First-principles data

Within HSE06@PBE, α-beryllium monoxide is found to have a theoretical smallest direct gap of 9.507 eV. As measured, BeO (P63mc) has a band gap of 10.6 eV.

The (11-20) face of cesium hexafluorostannate(IV) (Cs2SnF6) in P-3m1, trigonal (d_slab = 6.3 Å) was studied in HSE06@PBE, where its theoretical smallest direct gap equals 7.705 eV.

BInP2(11-20) in R3m, rhombohedral (d_slab = 5.5 Å) was studied in rev-vdW-DF2 (remark: doubtful: the gap is so narrow that the bands may be crossed or inverted), where its theoretical smallest direct gap equals 0.344 eV.

Within HSE06@PBE, a 2D slab of ordered W0.5Mo0.5Te2 in Pmmn, orthorhombic (number of layers: 1) is found to have a theoretical smallest direct gap of 1.603 eV.

Within DFT (PBE), CsCl-type caesium iodide(110) in Pm-3m, cubic (d_slab = 16.5 Å) is found to have a theoretical smallest direct gap of 3.356 eV. When bulk CsI (Pm-3m) is measured, the band gap is 6.1 eV (300 K, Tl-activated scintillator).

Within HSE06@PBE, the (100) surface of K3AuGe4 in Pmmn (16.4 Å film) is found to have a theoretical smallest direct gap of 0.703 eV.

Within hybrid DFT (HSE06), CuPt-ordered Ga0.5Al0.5As(11-20) (d_slab = 8.1 Å) is found to have a theoretical smallest direct gap of 2.121 eV.

Within DFT (PBEsol), the (010) surface of InGaPAs in Pm (6.1 Å film) is found to have a theoretical smallest direct gap of 0.590 eV.

Ge4Se3Sn2Te3(010) in Cm, monoclinic (d_slab = 18.8 Å) was studied in DFT (PBEsol), where its theoretical smallest direct gap equals 0.423 eV.

ordered Sn0.5Ge0.5Te in Cm, monoclinic was studied in GLLB-SC, where its theoretical smallest direct gap equals 0.424 eV.

ordered Cd0.25Zn0.75S(11-20) in P3m1, trigonal (d_slab = 9.8 Å) was studied in DFT (r2SCAN), where its theoretical smallest direct gap equals 2.623 eV. Measurements on Cd0.25Zn0.75S (alloy, P63mc) find a band gap of 3.2 eV (film, optical absorption).

Within PBEsol+D3(BJ), AlIn2Sb3 in I-4m2, tetragonal is found to have a theoretical smallest direct gap of 0.186 eV.